Simulation summary

| Crystal | Symmetry | Case | Theory | Remark | Result | measured |
|---|---|---|---|---|---|---|
| La2Rh4FeSb3 | P-4m2 | - | DFT-PBEsol | - | elastic constant C13 118.0 GPa; elastic constant C33 198.1 GPa; elastic constant C44 51.43 GPa; largest spin moment on one atom 2.865 μB; Poisson's ratio (Hill average) 0.350; longitudinal speed of sound in a polycrystal 4.610 km/s | - |
| Cs2Rb2Mg4Sb3As | I4mm | on the lattice of Cs2K2Mg4Sb3As | DFT-HSE06 | - | elastic constant C13 12.57 GPa; elastic constant C33 25.79 GPa; elastic constant C44 8.79 GPa; Poisson's ratio (Hill average) 0.239; longitudinal speed of sound in a polycrystal 3.133 km/s; transverse speed of sound in a polycrystal 1.834 km/s | - |
| Ni$_9$ZnSb$_2$ | P4/mmm | - | DFT-PBEsol | - | elastic constant C13 159.7 GPa; elastic constant C33 262.3 GPa; elastic constant C44 110.6 GPa; largest spin moment on one atom 0.175 μB; Poisson's ratio (Hill average) 0.309; longitudinal speed of sound in a polycrystal 5.651 km/s | - |
| WFeIr$_2$ | P4/mmm | - | DFT-r2SCAN | - | elastic constant C13 246.3 GPa; elastic constant C33 588.0 GPa; elastic constant C44 257.9 GPa; Poisson's ratio (Hill average) 0.243; longitudinal speed of sound in a polycrystal 5.843 km/s; transverse speed of sound in a polycrystal 3.404 km/s | - |
| MoW$_3$S$_7$Te | P3m1 | - | GFN1-xTB (tight binding) | doubtful: it relaxed to a cell whose proportions differ from the given one's by over 8% | elastic constant C13 16.31 GPa; elastic constant C33 103.8 GPa; elastic constant C44 13.04 GPa; Poisson's ratio (Hill average) 0.254 | - |
| ZrIr | P4/mmm | - | DFT-PBEsol | - | elastic constant C13 187.9 GPa; elastic constant C33 309.3 GPa; elastic constant C44 54.85 GPa; Poisson's ratio (Hill average) 0.390; longitudinal speed of sound in a polycrystal 4.503 km/s; transverse speed of sound in a polycrystal 1.913 km/s | - |
| Sr$_3$PbS$_4$ | P4/mmm | lattice parameters set to Sr$_3$CaS$_4$ values | DFT-PBEsol | - | elastic constant C13 20.33 GPa; elastic constant C33 149.0 GPa; elastic constant C44 20.98 GPa; Poisson's ratio (Hill average) 0.268; longitudinal speed of sound in a polycrystal 4.723 km/s; transverse speed of sound in a polycrystal 2.660 km/s | - |
| VCoGe | I4mm | - | DFT-PBEsol | - | elastic constant C13 178.0 GPa; elastic constant C33 266.6 GPa; elastic constant C44 101.4 GPa; Poisson's ratio (Hill average) 0.339; longitudinal speed of sound in a polycrystal 6.058 km/s; transverse speed of sound in a polycrystal 2.990 km/s | - |
| hexagonal Mn$_3$Sn | - | pressure: 2 GPa | DFT-r2SCAN | - | elastic constant C13 29.27 GPa; elastic constant C33 169.8 GPa; elastic constant C44 63.98 GPa; largest spin moment on one atom 3.758 μB; Poisson's ratio (Hill average) 0.166; longitudinal speed of sound in a polycrystal 4.494 km/s | Mn3Sn (P63/mmc) at ambient pressure: ordered moment = 2.54 μB (single crystal, for Mn, single-crystal neutron diffraction at 300 K); Mn3Sn (hexagonal kagome, antiferromagnetic, P63/mmc) at ambient pressure: C13 = 18.1 GPa (single crystal, 300 K, resonant ultrasound spectroscopy), C33 = 165.3 GPa (single crystal, 300 K, resonant ultrasound spectroscopy), C44 = 52 GPa (single crystal, 300 K, resonant ultrasound spectroscopy) |
| Rb$_2$SrF$_2$I$_2$ | I4/mmm | - | DFT-r2SCAN | - | elastic constant C13 4.48 GPa; elastic constant C33 27.52 GPa; elastic constant C44 7.36 GPa; Poisson's ratio (Hill average) 0.234; longitudinal speed of sound in a polycrystal 2.996 km/s; transverse speed of sound in a polycrystal 1.764 km/s | - |
| PtPdAuGa | P4mm | - | DFT-HSE06 | - | elastic constant C13 153.9 GPa; elastic constant C33 213.4 GPa; elastic constant C44 64.05 GPa; Poisson's ratio (Hill average) 0.374; longitudinal speed of sound in a polycrystal 3.947 km/s; transverse speed of sound in a polycrystal 1.770 km/s | - |
| HfRuGe | P$\bar{6}$m2 | lattice parameters set to NbRuGe values | DFT-r2SCAN | - | elastic constant C13 152.1 GPa; elastic constant C33 358.9 GPa; elastic constant C44 45.19 GPa; Poisson's ratio (Hill average) 0.373; longitudinal speed of sound in a polycrystal 5.167 km/s; transverse speed of sound in a polycrystal 2.323 km/s | - |
| Pb$_2$SBr$_2$ | R$\bar{3}$m | - | rev-vdW-DF2 | - | elastic constant C13 14.57 GPa; elastic constant C33 26.85 GPa; elastic constant C44 10.51 GPa; Poisson's ratio (Hill average) 0.283 | - |
| 1T-Lu2CCl2 | P-3m1 | - | r2SCAN+D3(BJ) | - | elastic constant C13 13.95 GPa; elastic constant C33 49.38 GPa; elastic constant C44 7.30 GPa; Poisson's ratio (Hill average) 0.272 | - |
| CClN | R3m | - | rVV10 | - | elastic constant C13 1.58 GPa; elastic constant C33 78.36 GPa; elastic constant C44 2.24 GPa; Poisson's ratio (Hill average) 0.297 | - |
| V2PdAu | P4/mmm | on the lattice of V2PdCu | DFT-r2SCAN | - | elastic constant C13 237.5 GPa; elastic constant C33 458.9 GPa; elastic constant C44 165.3 GPa; Poisson's ratio (Hill average) 0.328 | - |